DFT results

| formula | symmetry | system | theory | V/N [Å³ per atom] | expt. |
|---|---|---|---|---|---|
| tetragonal ZrGeSb | No. 129 | +1% uniaxial strain along [001] | PBEsol | 21 | - |
| SrPtTeO6 | P312 | -1.5% biaxial strain in the (0001) plane | MACE-MPA-0 (machine-learned potential) | 15 | - |
| trigonal La2O2Te (lanthanum oxytelluride) | No. 164 | - | SevenNet-l3i5 (machine-learned potential) | 23 | La2O2Te (I4/mmm): volume = 22.13 Å³/atom (diffraction) |
| tetragonal Au2HgSiS4 | No. 121 | - | MS1 | 22 | - |
| Y2S | P63mc | - | LDA | 24 | - |
| full-Heusler Co2MnGa | - | - | PET-OMat-S (machine-learned potential) | 12 | - |
| hexagonal LiBa2AgAs2 | No. 187 | - | HSE06 | 27 | - |
| Mn4CoGa | C2/m | - | PET-OMat-S (machine-learned potential) | 12 | - |
| tetragonal MgYSn2 | No. 139 | - | HSE06 | 25 | - |
| tetragonal NiBiIn4 | No. 123 | - | BEEF-vdW | 27 | - |
| trigonal ZrTaSnSe6 | No. 156 | - | optB88-vdW | 26 | - |
| orthorhombic MgTa2S6 | No. 44 | - | PBEsol | 21 | - |
| cubic SrGeF6 (strontium hexafluorogermanate) | No. 225 | - | WC | 19 | - |
| trigonal HgAlSF | No. 156 | - | rVV10 | 24 | - |
| tetragonal Ga4PAs2Sb | No. 115 | - | LDA | 23 | - |
| ilmenite-type sodium manganese trichloride | - | +1.5% biaxial strain in the (11-20) plane | r²SCAN | 24 | unstrained NaMnCl3 (R-3): volume = 23.36 Å³/atom (diffraction) |
| tetragonal MgZn4STe4 | No. 82 | - | MACE-MPA-0 (machine-learned potential) | 29 | - |
| rhombohedral CaCdO2 | No. 166 | - | LAK | 14 | - |
| rhombohedral Cd5Sn3Se8 | No. 166 | -3% biaxial strain in the (0001) plane | HSE06 | 24 | - |
| CoGe2 | Cmce | +3% biaxial strain in the (100) plane | HSE06 | 14 | - |
| rhombohedral Ca2BN2Br | No. 166 | - | PBEsol | 18 | - |
| SnMgSe2 | P63mc | - | rVV10 | 29 | - |
| monoclinic MgAg2Al2 | No. 12 | +3.6% biaxial strain in the (001) plane | LDA | 17 | - |
| monoclinic Sn2PbSi | No. 5 | - | HSE06 | 32 | - |